Simulation summary

Within r2SCAN, InP3 (R-3m) is found to have a dimensionless electron–phonon coupling (EPC) strength λ of 0.17, a relative contribution of the three lowest phonon branches to λ of 28 %, a critical temperature for superconductivity of 0.00 K, a superconducting Tc from anisotropic theory of 0.00 K, a Sommerfeld constant γ including the electron-phonon factor (1 + λ) of 1.2 mJ/(K² mol of formula units) and a spin-summed density of states at the Fermi energy of 0.10 per eV per atom.

SmCuIn (P-62m) was studied in r2SCAN, where its TCR at 300 K equals 0.34 % per K, its specific electrical resistance at 77 K equals 7.8 μΩ·cm, its lowest 8 nm nanowire resistivity among the three axes at 300 K equals 28 μΩ·cm, its electronic mean free path λ at T = 300 K weighted by contribution to the current equals 6.2 nm, its τ_Drude (300 K) equals 11 fs and its electronic thermal conductivity from the Wiedemann–Franz law at 300 K equals 19 W/m-K.

Within r2SCAN and r2SCAN+rVV10, ErCl3 (C2/m) is found to have an electronic dielectric constant of 2.85, an ε_0 − ε_∞ of 2.53, an index of refraction (n) of 1.69, a birefringence magnitude of 0.082, a sub-gap reflectivity R of 0.066 and an electronic polarizability α_e of 10.6 Å³ per formula unit.

Ca2BiScO6 (P21/c) was studied in r2SCAN, where its E_hull equals 0.0 meV per atom, its crystal binding energy relative to isolated atoms equals 5.44 eV per atom, its density equals 5.56 g/cc and its formation energy E_f calculated with spin–orbit coupling (SOC) equals -2.637 eV per atom.

Ni(O2)2F2 (Pca21) was studied in r2SCAN+rVV10 and HSE06, where its elastic tensor component C11 equals 23.6 GPa, its elastic tensor component C12 equals 7.3 GPa, its elastic tensor component C13 equals 15.0 GPa, its elastic tensor component C22 equals 19.2 GPa, its elastic tensor component C23 equals 7.5 GPa and its elastic tensor component C33 equals 52.9 GPa.

Within r2SCAN, Pd5InS (P4/mmm) is found to have a T_c using a Morel–Anderson pseudopotential μ* of 0.10 of 0.27 K and a T_c using a Morel–Anderson pseudopotential μ* of 0.16 of 0.00 K.

Within r2SCAN+rVV10, CuHg2GaTe4 (I-42m) is found to have a mean force-constant self-term for Cu of 63 N/m, a mean force-constant self-term for Hg of 68 N/m, a mean force-constant self-term for Ga of 113 N/m and a mean force-constant self-term for Te of 116 N/m.

Within r2SCAN, Ca4RhO6 (R-3c) is found to have a vibrational free energy F_vib at T = 50 K of 58 meV per atom, a vibrational free energy F_vib at T = 100 K of 56 meV per atom, a vibrational free energy F_vib at T = 200 K of 48 meV per atom, a vibrational free energy F_vib at T = 298 K of 31 meV per atom, a vibrational free energy F_vib at T = 600 K of -60 meV per atom and a vibrational free energy F_vib at T = 1000 K of -236 meV per atom.

Electrons in Ca2InSbO6 (P21/c) was studied in HSE06 with spin–orbit coupling, where its thermopower at 600 K for a doping level of 1e+18 cm⁻³ equals -464 uV/K, its thermopower at 600 K for a doping level of 1e+19 cm⁻³ equals -270 uV/K and its thermopower at 600 K for a doping level of 1e+20 cm⁻³ equals -104 uV/K.

Na2UO2(BO3) (Cmcm) was studied in r2SCAN+U, where its rms displacement of Na along the a axis at 298 K equals 0.129 Å, its Na rms displacement from equilibrium along b, ⟨u_b²⟩^(1/2), at 298 K equals 0.208 Å, its r.m.s. amplitude of thermal vibration of Na along the c-axis at T = 298 K equals 0.136 Å, its rms displacement of U along the a axis at 298 K equals 0.082 Å, its U rms displacement from equilibrium along b, ⟨u_b²⟩^(1/2), at 298 K equals 0.062 Å and its r.m.s. amplitude of thermal vibration of U along the c-axis at T = 298 K equals 0.060 Å.

Within HSE06 with spin–orbit coupling, p-type carriers in SrCaO2 (R-3m) is found to have a maximum power factor per unit relaxation time (PF/τ) at 300 K of 24 ×10¹⁰ W/(m K² s), a maximum power factor per unit relaxation time (PF/τ) at 600 K of 72 ×10¹⁰ W/(m K² s) and a maximum power factor per unit relaxation time (PF/τ) at 900 K of 110 ×10¹⁰ W/(m K² s).

Within r2SCAN, Cs2NaAgF6 (Fm-3m) (absolute temperature 300 K) is found to have a 3rd-order/2nd-order force ratio in percent for thermal displacements with classical statistics of 29, a Γ_4ph as a percentage of Γ_total for heat-carrying phonons of 12 and an off-diagonal contribution to lattice thermal conductivity in percent of 11.

Holes in YZnInSe3 (Cmcm) was studied in HSE06 with spin–orbit coupling, where its thermopower at 600 K for a doping level of 1e+18 cm⁻³ equals 582 uV/K, its thermopower at 600 K for a doping level of 1e+19 cm⁻³ equals 384 uV/K, its thermopower at 600 K for a doping level of 1e+20 cm⁻³ equals 194 uV/K and its thermopower at 600 K for a doping level of 1e+21 cm⁻³ equals 48 uV/K.

Ag2MgGeS4 (Pmn21) was studied in r2SCAN, where its ⟨ħω_LO⟩ equals 38 meV.

Na3Mn(CO3)(PO4) (P21/m) was studied in r2SCAN+U, where its volume equals 11.9 A^3/atom. Experiment gives it a volume of 12.01 Å³/atom (300 K, diffraction).

Within HSE06 with spin–orbit coupling, conduction electrons in SbAs3Se6 (P21/m) is found to have a thermopower at 900 K for a doping level of 1e+18 cm⁻³ of -481 uV/K, a thermopower at 900 K for a doping level of 1e+19 cm⁻³ of -353 uV/K, a thermopower at 900 K for a doping level of 1e+20 cm⁻³ of -165 uV/K and a thermopower at 900 K for a doping level of 1e+21 cm⁻³ of -55 uV/K.

Cd4Be3Si3O12Te (P-43n) (absolute temperature 600 K) was studied in r2SCAN, where its median heat-carrier MFP equals 59 nm, its thermal-conductivity-weighted median phonon group velocity equals 2.4 km/s and its median lifetime of heat-carrying phonons equals 17 ps.

Within r2SCAN, MgSeO3 (Pnma) is found to have a root-mean-square displacement of Mg along one axis at 298 K of 0.080 Å, a root-mean-square displacement of Se along one axis at 298 K of 0.067 Å and a root-mean-square displacement of O along one axis at 298 K of 0.081 Å.

AgSe2 (Pnnm) was studied in r2SCAN (remark: without LO-TO splitting), where its highest Γ-point phonon frequency equals 288 cm^-1.

Within r2SCAN+rVV10 and r2SCAN, InAsSe3 (Cmc21) is found to have a strongest IR peak position of 99 cm^-1, an integrated IR intensity (strongest peak) of 415 km/mol, a total IR intensity of 1962 km/mol and a wavenumber of the highest-lying longitudinal polar phonon of 253 cm^-1.

CuInSeS (Cc) (absolute temperature 300 K) was studied in r2SCAN, where its grain-interior phonon thermal conductivity parallel to a at 100 nm grain size equals 2.4 W/m-K, its intragrain lattice thermal conductivity along b for a grain size of 100 nm equals 2.4 W/m-K and its κ_L ∥ c (within one 100 nm grain) equals 2.6 W/m-K.

CuCo4GaSe8 (F-43m) (at 600 K) was studied in r2SCAN, where its 50% quantile of the κ_L-weighted phonon frequency distribution equals 52 cm^-1 and its 90% quantile of the κ_L-weighted phonon frequency distribution equals 120 cm^-1.

Mg5TeSe4 (I-4m2) was studied in r2SCAN+rVV10, where its vibrational free energy F_vib at T = 50 K equals 34 meV per atom, its vibrational free energy F_vib at T = 100 K equals 29 meV per atom, its vibrational free energy F_vib at T = 200 K equals 10 meV per atom, its vibrational free energy F_vib at T = 298 K equals -19 meV per atom, its vibrational free energy F_vib at T = 600 K equals -152 meV per atom and its vibrational free energy F_vib at T = 1000 K equals -388 meV per atom.

Within r2SCAN+rVV10 and r2SCAN, rhombohedral GeTe is found to have a ⟨ħω_LO⟩ of 19 meV.